Calculated properties

Mn2Ni2GeSi (Pmn21) / r2SCAN / magnetic moment: 1.05 μB/atom
GaSn2Bi (I-42d) / r2SCAN+rVV10 / crystal elongation from the Wulff construction: 1 / equilibrium crystal shape (ECS) flatness: 1.03 / weighted surface energy of the Wulff shape: 0.59 J m⁻² / 5 nm particle formation energy: 0.210 eV per atom / Wulff shape sphericity Ψ: 0.93
Y2Zr3Ge4 (010) (Pnma) / LDA / work function φ: 4.65 eV
RuGe2 (C2/m) / PBEsol / magnetic moment: 0.00 μB/atom
pyrite-type OsTe2 / r2SCAN / atomic volume: 22.3 Å3/atom [measured: volume 21.81 Å³/atom (diffraction)]
GdTiO3 (Pnma), bands: r2scan, kelvin: 600 / r2SCAN+DMFT on the frontier bands at 600 K, paramagnetic / paramagnetic DMFT energy gap in a low-energy model of the frontier bands: 1.7 eV / long-lived local moment along one axis from paramagnetic DMFT on the frontier bands: 1 Bohr magnetons
BaCdSbF (102) (P4/nmm) / r2SCAN+rVV10 / electron affinity χ from a semilocal functional: 3.07 eV / ionization energy (IE) calculated with a semilocal XC functional: 3.63 eV
LaY7V8O32 (102) (I-4) / r2SCAN / surface energy γ: 1.02 J m⁻²
Ba3NiRu2O9 (P63/mmc) / r2SCAN / magnetic moment: 0.00 μB/atom
Sc3SbN2 (P63/mmc), (10-12) surface / r2SCAN+rVV10 / work function φ: 3.31 eV
LaNiZn4 (P-6m2) / r2SCAN / atomic volume: 17.0 Å3/atom
BaMn3O6 (C2) / r2SCAN / G: 51 GPa / modulus of elasticity: 134 GPa